Computed values

With vdW-DF-cx, we obtain for AgIn₅ (Cmmm) (+1.6% biaxial strain in the (100) plane) a N(E) within ~0.2 eV of E_F of 0.440 states/eV per atom. Calculations on VS (P6₃mc) (spins parallel) with SOGGA yield an atomic volume of 18.5 Å³/atom. Experimentally, VS (P63/mmc) has a volume of 14.21 Å³/atom (diffraction). With SevenNet-0 (machine-learned potential), we obtain for Ti₅Nb (Amm2) (remark: doubtful) a bulk modulus B of 114 GPa. With rVV10, we obtain for MoTaSnS₆ (Cm) a N(E) within ~0.2 eV of E_F of 0.392 states/eV per atom. Calculations on HfIr₇ (Fm3̄m) with PET-OMat-S (machine-learned potential) yield a bulk modulus B of 298 GPa. Calculations on Ti₂TaMoSe₈ (Cm) with hybrid DFT (HSE06) (remark: doubtful: it includes the strain energy of another functional's geometry) yield a formation energy of -0.95 eV atom⁻¹. Calculations on Sc₂InSe (P6₃/mmc) with DFT (PBEsol) yield an atomic volume of 21.8 Å³/atom. With DFT (PBEsol), we obtain for Zr2Zn3Al3 (Pmmm) an atomic volume of 16.3 Å³/atom. Calculations on FePt4PdSb (P4/mmm) with MACE-MPA-0 (machine-learned potential) yield a formation energy of -0.24 eV atom⁻¹. With MACE-MPA-0 (machine-learned potential), we obtain for RuCo₂Ni₂Si₁₀ (R3m) (remark: without LO-TO splitting) an ω_max(Γ) of 355 1/cm. Calculations on FeCo₅Zn₂ (I4/mmm) with MACE-MPA-0 (machine-learned potential) (remark: without LO-TO splitting) yield an ω_max(Γ) of 250 1/cm. With DFT (LDA), we obtain for C7H8N4Te (P21) (at 3 GPa) a calculated bandgap energy of 1.13 eV. With MACE-MPA-0 (machine-learned potential), we obtain for Ir₄HgIn₃ (P4/mmm) (remark: doubtful: it relaxed to a cell whose proportions differ from the given one's by over 8%) an arithmetic mean of the Voigt and Reuss shear moduli of 46.12 GPa, an E_VRH of 127.6 GPa, an elastic stiffness c11 of 256.2 GPa, an elastic stiffness c12 of 117.3 GPa, an elastic stiffness c13 of 177.2 GPa and an elastic stiffness c33 of 193.7 GPa. With r2SCAN-L, we obtain for delta′-NbN (+1.12% shear strain between [0001] and [1-100]) a N(E) within ~0.2 eV of E_F of 0.193 states/eV per atom, a Fermi velocity averaged over the Fermi surface of 4.229 10⁵ m/s, a strain energy of 0.847 meV per atom and a shear stress component of 2.251 GPa. With DFT (r2SCAN), we obtain for Cu₂Al₅ (R3̄m) (+1.6% biaxial strain in the (0001) plane) a N(E) within ~0.2 eV of E_F of 0.341 states/eV per atom, a strain energy of 4.528 meV per atom and an average in-plane normal stress (+ tensile, − compressive) of 2.924 GPa. Calculations on Mg₆NiGa₂ (P6̄2m) with DFT (r2SCAN) yield an elastic stiffness c44 of 33.23 GPa, a Hill-averaged Poisson ratio of 0.264, a polycrystalline longitudinal sound velocity of 5.283 km s⁻¹, a transverse sound velocity v_t of the polycrystalline aggregate of 2.991 km s⁻¹ and a Debye temperature from elastic wave velocities of 373.8 K. Calculations on FeIr₂Al₄ (I4/mmm) (on the lattice of FeCo2Al4) with DFT (r2SCAN) yield a net magnetic moment μ of 0.01 μB per atom. Calculations on As₄Te₂S (R3̄m) with r2SCAN+D3(BJ) yield a calculated density of 5.678 g/cm^3, a mean distance to the closest neighbouring atom of 2.684 Å, a lattice constant a of 3.840 Å, a cell parameter along the c axis of 40.33 Å and an As-site bond distance averaged over the first neighbor shell of 2.678 Å. Calculations on NbVRh6 (P-6m2) with DFT (r2SCAN) yield a softest optical mode frequency at q = 0 (negative if unstable) of 108.1 1/cm. Calculations on Ti3Cu4 (I4/mmm) with rMS-RPBEl yield a calculated bandgap energy of 0.00 eV. Calculations on Mo₄NbN₄ (I4/m) with RPA@r2SCAN yield a formation energy of -0.42 eV atom⁻¹. With DFT (r2SCAN), we obtain for InZrN₂ (P4/mmm) (on the lattice of YZrN2) a Debye temperature from elastic wave velocities of 442.3 K. With optB88-vdW, we obtain for Nb₃Cr (P4/mmm) a N(E) within ~0.2 eV of E_F of 1.119 states/eV per atom and a Fermi velocity averaged over the Fermi surface of 4.679 10⁵ m/s. Calculations on MgHgZnSe₃ (Imm2) with GLLB-SC yield a m_e* of 0.12 m_e. With hybrid DFT (HSE06), we obtain for Zr5Al2Ge3 (R-3m) an atomic volume of 21.2 Å³/atom. Calculations on AsS (C2/c) with TASK yield a m_h* (harmonic average over directions) of 0.741 m_e. Calculations on Heusler MnCo₂Ge (-3% biaxial strain in the (001) plane) with DFT (PBEsol) yield a maximum local spin moment of 2.967 Bohr magnetons, a spin-orbit-induced magnetic anisotropy energy (positive for an easy axis) of 0.041 meV per atom, a K_u of 0.594 MJ/m³, an orbital magnetic moment of the most magnetic element of 0.016 Bohr magnetons, a strain energy of 17.44 meV per atom and an average in-plane normal stress (+ tensile, − compressive) of -8.138 GPa. In the lab, unstrained MnCo2Ge (L21, Fm-3m) shows an ordered moment of 3.6 μB (for Mn). Calculations on Ti₂Nb₅ (R3̄m) with DFT (PBEsol) yield a N(E) within ~0.2 eV of E_F of 1.706 states/eV per atom. Calculations on Mg₂SnSiAs₄ (I4̄) (+2% biaxial strain in the (100) plane, other dimensions held) with DFT (r2SCAN) yield a m_e* of 0.11 m_e. Calculations on Pt₁₀InPb (Pmmm) with DFT (PBEsol) (remark: without LO-TO splitting) yield an ω_max(Γ) of 188 1/cm. With DFT (r2SCAN), we obtain for Mo₄Co₂NiAg (Pmm2) an atomic volume of 13.6 Å³/atom. With DFT (PBEsol), we obtain for YCo2P2 (I4/mmm) a net magnetic moment μ of 0.24 μB per atom.